First-principles data

Calculations on Zr₄FeAl₂O [P3̄m1] with GAM yield an electronic DOS in a window of about ±0.2 eV centered on the Fermi energy of 0.761 states/eV per atom.
Experimentally, GeS (Pnma) has a band gap of 1.59 eV (single crystal, room-temperature absorption). Calculations on rock-salt germanium(II) sulfide with SCAN yield a theoretical energy band gap of 0.00 eV.